First-principles data

| crystal | space group | case | lab value | functional | remark | result |
|---|---|---|---|---|---|---|
| cesium calcium bromide CsCaBr₃ | P6₃/mmc | - | - | GGA-PBEsol | - | theoretical largest eigenvalue gap in the neighborhood of the Fermi level 4.106 eV; theoretical energy gap between occupied and unoccupied states 4.106 eV |
| lanthanum bismuth iron oxide LaBiFe₂O₆ | R3 | Pb dopant on a Fe site (Pb(Fe)) (site 2 of 2), 1 in every 6 substituted | undoped LaBiFe2O6 (orthorhombic perovskite, Pnma): band gap 2.17 eV (ceramic, UV-Vis-NIR diffuse reflectance) | PBE0 | doubtful | theoretical largest eigenvalue gap in the neighborhood of the Fermi level 1.839 eV |
| Sb2 Sn1 Te4 | - | Bi dopant on a Sb site (Bi(Sb)) in a sheet, 1 in every 8 substituted | - | GLLB-SC | - | theoretical largest eigenvalue gap in the neighborhood of the Fermi level 1.090 eV; theoretical energy gap between occupied and unoccupied states 1.090 eV |
| B1 Ga2 P3 | Cc | neutral B antisite on the Ga site (B(Ga)) (site 1 of 2), periodic cell with 36 atoms | - | GGA-PBE | - | theoretical largest eigenvalue gap in the neighborhood of the Fermi level 1.089 eV; theoretical energy gap between occupied and unoccupied states 1.089 eV |
| Al3InN4 | P-43m | - | - | HSE06@PBE | - | theoretical largest eigenvalue gap in the neighborhood of the Fermi level 3.723 eV; theoretical energy gap between occupied and unoccupied states 3.723 eV |
| hafnium zirconium oxide Hf₃ZrO₈ | Pmm2 | N dopant on an O site (N(O)) (site 2 of 6), x_N = 3.12% | - | vdW-DF | - | theoretical largest eigenvalue gap in the neighborhood of the Fermi level 3.320 eV; theoretical energy gap between occupied and unoccupied states 0.464 eV |
| CaPbMo2O8 | I-4 | - | - | r2SCANh | - | theoretical largest eigenvalue gap in the neighborhood of the Fermi level 3.749 eV; theoretical energy gap between occupied and unoccupied states 3.749 eV |
| tin carbide SnC | P6₃mc | - | - | PBE+D3(BJ) | - | theoretical largest eigenvalue gap in the neighborhood of the Fermi level 1.532 eV; theoretical energy gap between occupied and unoccupied states 1.532 eV |
| Sb2S3 | - | sheet | - | HSE06+D3(BJ) | - | theoretical largest eigenvalue gap in the neighborhood of the Fermi level 1.826 eV; theoretical energy gap between occupied and unoccupied states 1.826 eV |
| S2 Se2 Sn1 Zr1 | P3m1 | Br dopant on a S site (Br(S)) (next to 3 Sn), 1 in every 8 substituted | - | HSE | - | theoretical largest eigenvalue gap in the neighborhood of the Fermi level 0.970 eV; theoretical energy gap between occupied and unoccupied states 0.000 eV |
| scandium magnesium oxide Sc₂MgO₄ | Fd-3m | neutral Sc vacancy (V(Sc)), periodic cell with 28 atoms | - | r²SCAN | - | theoretical largest eigenvalue gap in the neighborhood of the Fermi level 3.749 eV; theoretical energy gap between occupied and unoccupied states 0.000 eV |
| Cd4 S3 Se1 | P3m1 | neutral Se antisite on the S site (Se(S)) (site 1 of 3), periodic cell with 32 atoms | - | GGA-PBEsol | - | theoretical largest eigenvalue gap in the neighborhood of the Fermi level 0.744 eV; theoretical energy gap between occupied and unoccupied states 0.744 eV |